Q: What does LDA give for ordered Mg0.5Zn0.5O [R3m, No. 160] (+1% (0001) biaxial strain)?
A: The energy relative to the unstrained structure is 1.537 meV atom⁻¹ and the mean in-plane stress (negative in compression) is 2.713 GPa.

Task: estimate the vdW-DF-C09 result for Na2NiZnO4 (sodium nickel zinc oxide) [P2/m, No. 10] (under uniaxial strain of +2.4% in the [100] direction, other dimensions fixed).
Answer: electronic density of states near the Fermi level (within about 0.2 eV) 0.306 states/eV per atom

Q: What does r2SCAN+D3(BJ)-ATM+SOC give for YAgS2 (yttrium silver sulfide) [P212121, No. 19]?
A: The formation enthalpy is -1.64 eV per atom.

In the lab, Na3Sb (P63/mmc) at ambient pressure shows a volume of 29.48 Å³/atom (diffraction).
Q: What does PBEsol give for hexagonal Na3Sb [P63/mmc, No. 194] (pressurized to 2 GPa)?
A: The atomic volume is 26.5 Å3/atom.

Task: estimate the B3LYP result for MgS [F-43m].
Answer: calculated band gap 4.88 eV

Task: estimate the rSCAN result for the Mo-Pd compound Mo3Pd [Pm-3n, No. 223] (constrained to the Nb3Pd lattice).
Answer: electronic density of states near the Fermi level (within about 0.2 eV) 1.171 states/eV per atom

Q: What does SOGGA give for Hg4CdSe2Te3 [Imm2]?
A: The softest optical mode frequency at q = 0 (negative if unstable) is 15.90 1/cm.

Q: What does PBEsol give for Hf3Si3N8 [R-3m, No. 166]?
A: The total (electronic + ionic) dielectric constant is 24.2.

Q: What does rev-vdW-DF2 give for HfTiMo2Si4 (hafnium titanium molybdenum silicide) [Pm, No. 6] (remark: doubtful: it includes the strain energy of another functional's geometry)?
A: The formation enthalpy is -0.44 eV per atom.

Q: What does HSE06 give for CdHgZn3Se5 (cadmium mercury zinc selenide) [R3m, No. 160]?
A: The calculated band gap is 1.19 eV.

Experiment gives Pt3In (Pm-3m) a volume of 15.86 Å³/atom (diffraction).
Q: What does PBEsol give for the Pt-In compound Pt3In [Cmmm, No. 65]?
A: The atomic volume is 16.0 Å3/atom.

Q: What does r2SCAN+SOC give for the Ta-Au compound Ta3Au2 [I4/mmm, No. 139]?
A: The atomic volume is 17.5 Å3/atom.